Calculated properties

With DFT-PBEsol, we obtain for RhV [#10] (remark: without LO-TO splitting) a highest-frequency Γ mode without LO–TO splitting of 297 cm⁻¹.
Calculations on 4H-silicon carbide [#186] ([0001], [11̄00] shear strain component = +3%) with DFT-r2SCAN (remark: without LO-TO splitting) yield a highest-frequency Γ mode without LO–TO splitting of 929 cm⁻¹. As measured, unstrained SiC (3-layer polytype, F-43m) has a highest zone-centre phonon of 795 cm⁻¹ (Raman).
Calculations on SnTi₃ [#223] with DFT-r2SCAN (remark: without LO-TO splitting) yield a highest-frequency Γ mode without LO–TO splitting of 324 cm⁻¹.
With rVV10, we obtain for CdSr₂I₆ [#162] (remark: without LO-TO splitting) a highest-frequency Γ mode without LO–TO splitting of 138 cm⁻¹.
With DFT-r2SCAN, we obtain for zinc hexafluorosilicate [#225] (remark: without LO-TO splitting) a highest-frequency Γ mode without LO–TO splitting of 743 cm⁻¹.
With DFT-PBEsol, we obtain for CoMnTa₄ [#97] (remark: without LO-TO splitting) a highest-frequency Γ mode without LO–TO splitting of 299 cm⁻¹.
With DFT-r2SCAN, we obtain for Cs2NaTaSe4 [I-42m] (remark: without LO-TO splitting) a highest-frequency Γ mode without LO–TO splitting of 273 cm⁻¹.
Calculations on GeSi₆C [#156] (lattice parameters set to SnSi₆C values) with DFT-r2SCAN (remark: without LO-TO splitting) yield a highest-frequency Γ mode without LO–TO splitting of 607 cm⁻¹.
Calculations on CoPtCu [Imm2] with DFT-PBEsol (remark: without LO-TO splitting) yield a highest-frequency Γ mode without LO–TO splitting of 235 cm⁻¹.
Calculations on V₂LuYO₈ [#82] with SevenNet-0 (machine-learned potential) (remark: without LO-TO splitting) yield a highest-frequency Γ mode without LO–TO splitting of 788 cm⁻¹.
With SevenNet-0+D3(BJ) (machine-learned potential), we obtain for In₂BiLaO₆ [#44] (remark: without LO-TO splitting) a highest-frequency Γ mode without LO–TO splitting of 597 cm⁻¹.
Calculations on TaW₃N₄ [#6] with DFT-PBEsol (remark: without LO-TO splitting) yield a highest-frequency Γ mode without LO–TO splitting of 752 cm⁻¹.